Computed values

Within r²SCAN, Hf4InPtN2 (P-6m2) is found to have a density of states within about 0.2 eV of the Fermi level of 0.472 states/eV per atom. Ba4Mg2BiAsSb2 (Pm) was studied in HSE06, where its formation energy equals -1.0 eV/atom. Within PBEsol, SnGe (P-3m1) (at 2 GPa) is found to have a resistivity times mean free path, ρλ (in the basal plane) of 31.07 10⁻¹⁶ Ω m² and a resistivity times mean free path, ρλ (along c) of 58.00 10⁻¹⁶ Ω m². In3Ga3AlAs7 (R3m) was studied in SevenNet-l3i5 (machine-learned potential), where its shear modulus (Hill average) equals 26.07 GPa, its Young's modulus (Hill average) equals 67.40 GPa, its elastic constant C11 equals 92.14 GPa, its elastic constant C12 equals 36.16 GPa, its elastic constant C13 equals 33.41 GPa and its elastic constant C33 equals 97.56 GPa. CdZn2S2Se (I-4m2) (3 GPa) was studied in r²SCAN, where its volume equals 22 Å³/atom. Al4P3N (R3m) was studied in r2SCAN-L, where its theoretical band gap equals 0.8 eV. Within r²SCAN, Li3MoO3F3 (R3) (at 4.5 GPa) is found to have a lattice constant a of 4.944 Å, a lattice constant c of 13.60 Å, a density of 3.838 g/cm³, a mean distance to the nearest neighbour of 1.856 Å, a shortest distance from Mo to its first shell of neighbours of 1.741 Å and a longest distance from Mo to its first shell of neighbours of 1.741 Å. Within r2SCANh+SOC, CdZn3Hg2S5Se (Cm) (+3.6% biaxial strain in the (001) plane) is found to have a theoretical smallest direct gap of 1.306 eV, an energy relative to the unstrained cell of 20.88 meV/atom and a mean in-plane stress, positive in tension of 3.985 GPa. Within r2SCAN+D3(BJ), InGaSTe (P-3m1) is found to have a lattice constant a of 3.951 Å, a lattice constant c of 16.63 Å, a density of 5.086 g/cm³, a mean distance to the nearest neighbour of 2.570 Å, a shortest distance from In to its first shell of neighbours of 2.609 Å and a longest distance from In to its first shell of neighbours of 2.769 Å. Within r²SCAN, AlPO4 (I-4) is found to have a theoretical smallest direct gap of 6.488 eV. In the lab, Cu2O (cuprite, Pn-3m) shows a highest zone-centre phonon of 605 cm⁻¹ (single crystal, infrared reflectance with Kramers-Kronig transformation). Cu2O (Fm-3m) was studied in HSE06 (remark: without LO-TO splitting), where its highest zone-center phonon frequency equals 100 cm-1. In experiments on BN (P63/mmc), the volume is 9.04 Å³/atom (diffraction). h-BN (P63/mmc) was studied in LDA, where its volume equals 9 Å³/atom. BaPt2Zn3 (P6/mmm) was studied in r²SCAN, where its resistivity from phonons at 300 K (in the basal plane) equals 29.62 μΩ cm, its resistivity from phonons at 300 K (along c) equals 10.13 μΩ cm, its electron-phonon coupling constant λ equals 0.455 and its electrons' mean free path at 300 K equals 7.886 nm. TaAl (P6_3/mmc) was studied in r²SCAN, where its bulk modulus equals 167 GPa. Ca2PtO4 (Imma) was studied in LDA (remark: doubtful: it includes the strain energy of another functional's geometry), where its formation energy equals -2.3 eV/atom. Within PBEsol, LaTiGaGe2 (I-4m2) is found to have a lowest optical phonon at the zone centre (negative if imaginary) of 105.7 cm⁻¹. Within HISS, BaAgBiS3 (P2_1/m) is found to have a theoretical band gap of 2.1 eV. Within SevenNet-l3i5 (machine-learned potential), Na2S5 (C2/m) is found to have a bulk modulus of 24 GPa. Within HSE03, MgZn5S2Se4 (Cm) (uniaxial strain ∥ [001]: -1%) is found to have a theoretical band gap of 2.6 eV. Within PET-OMAD-S (machine-learned potential), NaScAg2Cl6 (R3) is found to have an elastic constant C44 of 8.97 GPa, a Poisson's ratio (Hill average) of 0.381, a longitudinal speed of sound in a polycrystal of 3.563 km/s, a transverse speed of sound in a polycrystal of 1.564 km/s and an elastic Debye temperature of 184.2 K. Ta3TiN2 (P3m1) was studied in HSEsol+SOC, where its theoretical band gap equals 0.0 eV. V3In (Pm-3n) was studied in PBEsol, where its density equals 7.534 g/cm³, its mean distance to the nearest neighbour equals 2.525 Å, its lattice constant a equals 4.905 Å and its mean distance from the In site to its 12 nearest neighbours equals 2.742 Å. Nb4AsP3 (Pmm2) was studied in PBEsol, where its lowest optical phonon at the zone centre (negative if imaginary) equals 87.76 cm⁻¹. Within PET-OMAD-S (machine-learned potential), Ta3In (P6_3/mmc) is found to have a volume of 18 Å³/atom.